Computed values

## RuCo2Cu (P4/mmm)
DFT (PBEsol) results
N(E) within ~0.4 eV of E_F: 1.216 states/eV per atom
spin polarisation in the vicinity of the Fermi level: -29.78 %
maximum atom-resolved spin moment: 1.691 μB

## Sc3InAl2N6 (Pm), Pb substitutional on Sc (PbSc) (site 2 of 3), 1 out of 12
AM05 results
remark: doubtful
net μ_spin per cell: 0.464 μB
maximum atom-resolved spin moment: 0.103 μB

## InAl2AsSb2 (Imm2), Ga substitutional on Al (GaAl), 1 out of 18
EV93 results
calculated widest DOS gap near the Fermi level E_F: 1.089 eV
calculated ε(lowest unoccupied) − ε(highest occupied): 1.089 eV

## Ba2SrPd4Sn3 (P-4m2), neutral Pd vacancy (site 3 of 3), 30-atom cell, from the pure elements
PET-MAD-S 1.6 (machine-learned potential) results
defect formation energy: 1.0 eV

## CaSb3 (C2/m)
DFT (LDA) results
N(E) within ~0.4 eV of E_F: 0.239 states/eV per atom

## Ti2Au2C (R-3m), (10-11) facet, 7.9 Å thin film
DFT (r2SCAN) results
vacuum work function: 3.7 eV

## TaRu3, thin (0001)-oriented layer, approximately 9 Å thick
DFT (r2SCAN) results
vacuum work function: 4.5 eV

## Cd2HgS3 (P3m1), (11-20) facet, 6.2 Å thin film
PBEsol+D3(BJ) results
surface energy γ: 0.7 J m⁻²

## Hf2TiNi4Si4 (Immm), neutral Si vacancy (VSi) (next to 2 Hf, 6 Ni and 1 Ti), 33-atom supercell
r2SCAN+rVV10 results
N(E) within ~0.4 eV of E_F: 0.449 states/eV per atom

## InBi (P-6m2), (11-20) surface, 5.1 Å film
MACE-MPA-0 (machine-learned potential) results
surface energy γ: 0.3 J m⁻²

## Ag2In2STeSe2 (C2)
hybrid DFT (HSE06) results
atomic volume: 29 Å³/atom

## GaAl3As2Sb2 (R3m), neutral antisite Sb on the As sublattice (SbAs) (next to 4 Al), 32-atom supercell
DFT (r2SCAN) results
average outward breathing displacement of the defect's nearest neighbours: 0.126 Å
max. displacement of host atoms: 0.168 Å

## Ba2Mg4Te5S (C2)
hybrid DFT (HSE06) results
mean nearest-neighbour (NN) distance of sulfur for a coordination number of 2: 2.530 Å
mean nearest-neighbour (NN) distance of tellurium for a coordination number of 2: 2.823 Å

## InAlPAs (P2221)
hybrid DFT (HSE06) results
theoretical density: 4.266 g cm⁻³
mean nearest-neighbour distance: 2.454 Å
cell parameter a: 5.775 Å
unit cell dimension b: 5.786 Å
c: 5.771 Å
mean nearest-neighbour (NN) distance of aluminum for a coordination number of 4: 2.432 Å

## Zr6BiSb (Pm-3), neutral Sb vacancy (VSb), 32-atom simulation cell, with respect to the elemental phases
MACE-MPA-0 (machine-learned potential) results
defect formation energy: 4.1 eV

## SrAu3In3 (Pmmn), neutral B interstitial (B_i), 28-atom supercell
DFT (r2SCAN) results
max. displacement of host atoms: 0.547 Å

## TbNiAl2 (Cmcm)
DFT (PBEsol) results
net magnetization: 1.5 μB/atom
expt.: saturation moment per atom 1.755 μB (polycrystal, 2 K, isothermal magnetization)

## FeRuGa (Pm)
DFT (PBEsol) results
remark: doubtful: it relaxed to a cell whose proportions differ from the given one's by over 8%
N(E) within ~0.4 eV of E_F: 0.913 states/eV per atom
spin polarisation in the vicinity of the Fermi level: 8.50 %
maximum atom-resolved spin moment: 2.305 μB
E_mix (ref. Fe2Ga and Ru2Ga, both Cmcm): 31.82 meV atom⁻¹

## Sr2Cu3S3O2 (Imm2)
DFT (r2SCAN) results
E_form: -1.2 eV/atom

## Al2InGaTeSe3 (Pm)
PET-MAD-S 1.6+D3(BJ) (machine-learned potential) results
polycrystalline shear modulus in the Voigt-Reuss-Hill approximation: 14.84 GPa
aggregate Young's modulus Y (VRH): 36.89 GPa
max. Γ phonon freq. (computed cell): 391.6 cm^-1
E_mix (ref. In3GaTeSe3 and Al3GaTeSe3, both R3m): -8.395 meV atom⁻¹
ν_VRH: 0.243

## Cu2ZnSiS2Se2 (C2), Mn substitutional on Cu (MnCu), 1 out of 8
HISS results
remark: doubtful: the moment doesn't fit the electron count, so bands are partly filled on this k-mesh
calculated widest DOS gap near the Fermi level E_F: 2.357 eV
calculated ε(lowest unoccupied) − ε(highest occupied): 0.000 eV
net μ_spin per cell: 4.5 μB
maximum atom-resolved spin moment: 4.183 μB

## LuCuIn (P-62m)
hybrid DFT (HSE06) results
remark: doubtful: it includes the strain energy of another functional's geometry
E_form: -0.5 eV/atom

## YIr2P2 (P4/nmm)
HISS results
calculated E_gap: 0.0 eV

## NaAgF2 (C2/m), (1 0 0) facet, 13.6 Å thin film
DFT (PBEsol) results
conduction band minimum below the vacuum level: 3.8 eV